Simulation summary

When BaZrTeO6 (P312) is calculated with DFT (r2SCAN), the computed bandgap is 3.27 eV.
We ran hybrid DFT (HSE06) on the silver indium fluoride Ag3InF6 (P21/c) and found that its computed bandgap is 2.73 eV.
When LaThTc3Os (P-3m1) is calculated with DFT (PBE), the computed bandgap is 0.00 eV.
We ran hybrid DFT (HSE06) on PbTiGeO6 (P312) and found that its computed bandgap is 2.56 eV.
When the calcium manganese iridium silicide Ca2MnIrSi2 (P21/m) is calculated with DFT (r2SCAN), the computed bandgap is 0.00 eV.
We ran r2SCAN+rVV10 on YSbS (I4/mmm) and found that its computed bandgap is 0.00 eV.
We ran hybrid DFT (HSE06) on aluminium oxybromide (Pca21) and found that its computed bandgap is 4.38 eV.
When Mg8B5N10I (Imma) is calculated with hybrid DFT (HSE06), the computed bandgap is 3.93 eV.
We ran DFT (r2SCAN) on MAB phase Mo2AlB2 (Cmmm) and found that its computed bandgap is 0.00 eV.
When InGeSbO6 (P312) is calculated with hybrid DFT (HSE06), the computed bandgap is 3.56 eV.
We ran hybrid DFT (HSE06) on orthorhombic BaCu2S2 and found that its computed bandgap is 2.03 eV. In the lab, it shows a band gap of 2.3 eV (α).
We ran hybrid DFT (HSE06) on intermetallic Ba2MgBi2 (Ibam) and found that its computed bandgap is 1.06 eV.
We ran hybrid DFT (HSE06) on TlScTe2 (R-3m) and found that its computed bandgap is 0.51 eV.
When intermetallic Cs2Na6Pd (P-3m1) is calculated with r2SCAN+rVV10, the computed bandgap is 0.00 eV.
When thallium metaborate (Cmc21) is calculated with hybrid DFT (HSE06), the computed bandgap is 3.82 eV.
When Ca4GeN4 (P-43n) is calculated with hybrid DFT (HSE06), the computed bandgap is 3.79 eV.
We ran hybrid DFT (HSE06) on the indium aluminum oxide InAl3O6 (Pna21) and found that its computed bandgap is 5.18 eV.
When iron oxyfluoride (Pmmn) is calculated with r2SCAN+rVV10, the computed bandgap is 1.50 eV.
We ran hybrid DFT (HSE06) on LuSbO4 (I-4m2) and found that its computed bandgap is 4.02 eV.
We ran r2SCAN+rVV10 on Hf2Sb (C2/m) and found that its computed bandgap is 0.00 eV.
We ran hybrid DFT (HSE06) on Bi5SbO8(PO4)2 (P2) and found that its computed bandgap is 2.31 eV.
We ran hybrid DFT (HSE06) on sodium bismuthate(V) (C2/m) and found that its computed bandgap is 2.52 eV. As measured, NaBiO3 (R-3) has an optical gap of 2.6 eV (at an unstated temperature).
When NbPSe (Immm) is calculated with hybrid DFT (HSE06), the computed bandgap is 0.00 eV.
When intermetallic Pd2Ag4Au3 (Cm) is calculated with r2SCAN+rVV10, the computed bandgap is 0.00 eV.
We ran hybrid DFT (HSE06) on Ra3In2O5I2 (I4/mmm) and found that its computed bandgap is 2.10 eV.
We ran TASK on thorium oxysulfide (P4/nmm) and found that its computed bandgap is 2.11 eV. Experimentally, it has an optical gap of 2.22 eV (at an unstated temperature, by optical absorption, on a single crystal).
When the yttrium palladium hydride Y4Pd4H (Cm) (NM calculation) is calculated with DFT (r2SCAN), the computed bandgap is 0.00 eV.
We ran HSE06+D3 on GeIBr (R-3m) and found that its computed bandgap is 2.79 eV.
We ran vdW-DF3-opt2 on SnP2S6 (R3) and found that its computed bandgap is 1.06 eV. When it is measured, the band gap is 2.3 eV (layered rhombohedral R3, single crystal, UV-Vis-NIR transmission).
We ran DFT (PBE) on NiAs-type titanium monoselenide (P63/mmc) and found that its computed bandgap is 0.00 eV.
We ran DFT (r2SCAN) on the hafnium iron antimonide HfFeSb (F-43m) and found that its computed bandgap is 0.00 eV.
We ran hybrid DFT (HSE06) on NaAl3Ti2O9 (R-3) and found that its computed bandgap is 5.00 eV.